compound, space group, system, method, remark, result, experiment
wurtzite InAs, "P63mc, No. 186", -, GGA-PBEsol, -, atomic volume 28.2 A^3/atom, InAs (F-43m): volume = 27.79 Å³/atom (diffraction)
PtAlIn, "P4/nmm, No. 129", "(1,1) superlattice", r²SCAN, -, density of states within about 0.4 eV of the Fermi energy 0.365 states/eV per atom; Voigt–Reuss–Hill shear modulus 35.30 GPa; modulus of elasticity (Hill average) 96.64 GPa; Poisson's ratio (Hill) 0.369; v_L (polycrystal) 4.207 km s⁻¹; transverse sound velocity v_t of the polycrystalline aggregate 1.918 km s⁻¹, -
HfZrNi4Si4, "Cmmm, No. 65", "(1,1) superlattice", HSE06, doubtful: it includes the strain energy of another functional's geometry, E_f -0.85 eV atom⁻¹, -
LaRuAl3, Pm-3m, -, MACE-MPA-0 (machine-learned potential), -, Voigt–Reuss–Hill shear modulus 52.69 GPa; modulus of elasticity (Hill average) 133.0 GPa; C11 259.5 GPa; C12 10.34 GPa; C44 27.02 GPa; Poisson's ratio (Hill) 0.263, -
Mg4ZnSiAl4, "Pmmm, No. 47", "(1,1) superlattice", HSE06, -, atomic volume 18.3 A^3/atom, -
BaSrAt4, "P-3m1, No. 164", "(1,1) superlattice", r2SCAN+D3(BJ), -, E_f -1.99 eV atom⁻¹, -
SrCaO2, "P-3m1, No. 164", "(3,3) superlattice", GGA-PBEsol, -, elastic-constant Debye temperature T_D 521.8 K, -
Mg5Cd5Y2, "Pmmm, No. 47", "(1,1) superlattice", GGA-PBEsol, -, density of states within about 0.4 eV of the Fermi energy 0.516 states/eV per atom, -